Crystal & Symmetry & System & Theory & Remark & Result & expt. \\
\hline
TaPtSe4 & P2/m & 1 GPa & vdW-DF & - & atomic volume 24.6 A^3/atom & - \\
BaCoPO5 & C2 & - & PBE+U & - & magnetic moment per atom 0.17 Bohr magnetons per atom & - \\
Sn2SSe & R-3m & -3% equibiaxial strain in (10-10), other strain components zero & DFT-LDA & - & softest optical mode frequency at q = 0 (negative if unstable) 48.80 cm⁻¹ & - \\
MoCoNiSi3 & R3m & - & GGA-PBEsol & - & atomic volume 13.4 A^3/atom & - \\
Ba2PbZr3O9 & P4/mmm & 7.5 GPa & GGA-PBEsol & - & atomic volume 13.9 A^3/atom & - \\
SnSiGe2 & I-42d & ε_biax = +1.5% in the (001) plane & PET-OMAD-S (machine-learned potential) & - & elastic strain energy 2.794 meV/atom; mean biaxial stress (tension positive) 1.204 GPa & - \\
In3Al3P2Sb4 & P3m1 & - & PET-MAD-S 1.6 (machine-learned potential) & - & formation enthalpy -0.29 eV/atom & - \\
W2S3Se & Cm & - & PBE+D3(BJ) & - & lattice parameter a 12.43 Å; b-axis lattice constant 3.189 Å; unit-cell parameter c 5.517 Å; ρ 8.331 g/cm3; mean distance to the closest neighbouring atom 2.427 Å; β angle of the conventional unit cell 98.40 degrees & - \\
IrPt3Si4 & Pm & - & GGA-PBEsol & - & ρ 12.61 g/cm3; mean distance to the closest neighbouring atom 2.410 Å; lattice parameter a 5.479 Å; b-axis lattice constant 3.593 Å; unit-cell parameter c 5.954 Å; β angle of the conventional unit cell 90.33 degrees & - \\
Ti2CdSi & Pmmm & - & GGA-PBEsol & - & first-shell Cd bond distance (max.) 2.929 Å & - \\
LiCrSSe & Cm & - & PET-OMat-S (machine-learned potential) & - & elastic-constant Debye temperature T_D 351.4 K & - \\
Li2H2NCl & Pm & - & vdW-DF & doubtful: it includes the strain energy of another functional's geometry & formation enthalpy -0.79 eV/atom & - \\
hafnium germanate & Cmmm & -0.75% uniaxial strain parallel to [010] & MACE-MPA-0 (machine-learned potential) & - & atomic volume 11.1 A^3/atom & unstrained HfGeO4 (I41/a): volume = 10.34 Å³/atom (diffraction) \\
AlB5N6 & Cm & ε_biax = -1.2% in the (100) plane & DFT-LDA & - & lattice parameter a 13.87 Å; b-axis lattice constant 2.583 Å; unit-cell parameter c 4.249 Å; ρ 3.600 g/cm3; mean distance to the closest neighbouring atom 1.558 Å; smallest first-neighbour distance of nitrogen 1.484 Å & - \\
FeIr3Sn4 & R3 & ε_biax = +2.4% in the (0001) plane & BLYP & not the ground state & electronic DOS g(E_F) 0.473 states/eV per atom; spin polarisation in the vicinity of the Fermi level -52.20 %; highest spin magnetic moment among all atomic sites 1.674 μ_B & - \\
MnFePtNi & Pmmm & -3% uniaxial strain parallel to [100] & GGA-PBE & - & atomic volume 13.1 A^3/atom & - \\